Computed values

Calculations on In<sub>2</sub>Ce<sub>2</sub>La [Imm2] (under uniaxial strain of +0.8% in the [100] direction) with GGA-PBEsol yield a net magnetization of 0.27 μB per atom. With r²SCAN+rVV10, we obtain for WHf<sub>3</sub>S<sub>6</sub>Se<sub>2</sub> [C2/m] a cell volume per atom of 21.8 Å^3/atom. Calculations on Al<sub>3</sub>InBSb<sub>5</sub> [R3m] with mTASK yield a N(E) within ~0.2 eV of E<sub>F</sub> of 0.025 states/eV per atom. Calculations on CoRh<sub>7</sub> [I4/mmm] with PBEsol+DMFT yield a calculated electronic band gap of 0.00 eV. Calculations on CoPt<sub>4</sub>Mo<sub>3</sub> [Cmm2] with r²SCAN+rVV10 yield a cell volume per atom of 14.6 Å^3/atom. With MS-PBEl, we obtain for Sn<sub>5</sub>CuCo<sub>4</sub> [P4/mmm] (remark: doubtful: it includes the strain energy of another functional's geometry) a heat of formation of 0.13 eV atom⁻¹. With revTPSS, we obtain for AgLuSi [P-62m] (shear strain of +2.25% between the [1-100] and [11-20] directions) a calculated electronic band gap of 0.00 eV. As measured, unstrained Ni0.5Pt0.5 (alloy, Fm-3m) has an ordered moment of 0.28 μB (for Ni, magnetic diffuse neutron scattering). Calculations on L10 PtNi (+2.4% (100) biaxial strain) with r²SCAN+SOC yield a N(E) within ~0.2 eV of E<sub>F</sub> of 1.067 states/eV per atom, a largest local magnetic moment (spin contribution) of 0.899 μ_B and a maximum magnitude of the site-projected orbital moment of 0.067 μ_B.